First-principles data

| compound | space group | system | observed | theory | result |
|---|---|---|---|---|---|
| Cr4V3 | R3m | (11-20) surface plane, 8.1 Å thick film | - | GGA-PBEsol | E_vac − EF 4.8 eV |
| Ba3Na3AsSb2 | - | thin (10-10)-oriented layer, thickness ≈ 7 Å, indices referred to the ordered cell, Ca substituted for the outermost Ba | - | r²SCAN | calculated bandgap 0.5 eV |
| In3SbTe2 | C2/m | - | - | GGA-PBEsol | DOS within ~0.4 eV of EF 0.307 states/eV per atom |
| PbO | P212121 | (100) surface, 7.9 Å film | bulk PbO (P4/nmm): smallest direct gap 2.84 eV (300 K, optical absorption) | HISS | calculated direct gap Eg,dir 2.954 eV |